Calculated properties

[r2SCAN] LiBGeO4 [I-4]: unit cell dimension a = 4.496 angstrom, unit-cell edge length c = 6.908 angstrom, crystal density = 3.671 g/cm^3, average nearest-neighbor distance ⟨dNN⟩ = 1.587 angstrom; vs measured: a = 4.502, c = 6.901 Å (diffraction)
[rSCAN] AuInO [Cmme], under biaxial strain of -3% in the (100) plane: DOS within ~0.2 eV of EF = 0.072 states/eV per atom